{"formula": "Rh7Ir", "sg": "Fm-3m", "xc": "r2SCAN", "bulk modulus [GPa]": 296}
{"formula": "Ti2CuGa", "sg": "P4/mmm", "xc": "r2SCAN", "bulk modulus [GPa]": 130}
{"formula": "Ag2Cr2O7", "sg": "P-1", "xc": "r2SCAN+rVV10", "bulk modulus [GPa]": 54}
{"formula": "calcite-type CrBO3", "xc": "r2SCAN", "bulk modulus [GPa]": 215}
{"formula": "L12 ZrAl3", "sg": "Pm-3m", "xc": "r2SCAN", "bulk modulus [GPa]": 111}
{"formula": "ZnGaPS", "sg": "R3m", "xc": "r2SCAN+rVV10", "bulk modulus [GPa]": 85}
{"formula": "PdSe2O5", "sg": "C2/c", "xc": "r2SCAN+rVV10", "bulk modulus [GPa]": 29}
{"formula": "Nb5GaSn2", "sg": "I4/mcm", "xc": "r2SCAN", "bulk modulus [GPa]": 168}
{"formula": "Co2CuGe2", "sg": "Pmma", "xc": "r2SCAN", "bulk modulus [GPa]": 175}
{"formula": "Ni2As", "sg": "Cmc2_1", "xc": "r2SCAN", "bulk modulus [GPa]": 168}
{"formula": "orthorhombic ZnSiN2", "xc": "r2SCAN", "bulk modulus [GPa]": 214}
{"formula": "Y5Hf3N8", "sg": "R-3m", "xc": "r2SCAN", "bulk modulus [GPa]": 209}
{"formula": "YMnSi", "sg": "Pnma", "xc": "r2SCAN", "bulk modulus [GPa]": 84}
{"formula": "CaI2", "sg": "P-3m1", "xc": "r2SCAN+rVV10", "bulk modulus [GPa]": 14}
{"formula": "Ti2CN", "sg": "R-3m", "xc": "r2SCAN", "bulk modulus [GPa]": 281}
{"formula": "ordered Mg0.5Zn0.5S", "sg": "P-4m2", "xc": "r2SCAN", "bulk modulus [GPa]": 68}
{"formula": "Ti6Ga2H", "sg": "Fm-3m", "xc": "r2SCAN", "bulk modulus [GPa]": 128}
{"formula": "Nb4Sn3", "sg": "I4/mmm", "xc": "r2SCAN", "bulk modulus [GPa]": 146}
{"formula": "MnNi12Sb3", "sg": "P4/mmm", "xc": "r2SCAN", "bulk modulus [GPa]": 185}
{"formula": "YCu4Al2", "sg": "I4/mmm", "xc": "r2SCAN", "bulk modulus [GPa]": 120}
{"formula": "HfTaN3", "sg": "Pnma", "xc": "r2SCAN", "bulk modulus [GPa]": 277}
{"formula": "NiVTe2", "sg": "P-3m1", "xc": "r2SCAN", "bulk modulus [GPa]": 62}
{"formula": "ordered GeTe0.8Se0.2", "sg": "I4/mmm", "experiment": "GeTe0.8Se0.2 (alloy, R3m): bulk modulus 45 GPa (synchrotron powder XRD in a diamond anvil cell)", "xc": "r2SCAN+rVV10", "bulk modulus [GPa]": 54}
{"formula": "Hf3Pd2In3", "sg": "P-62m", "xc": "r2SCAN", "bulk modulus [GPa]": 125}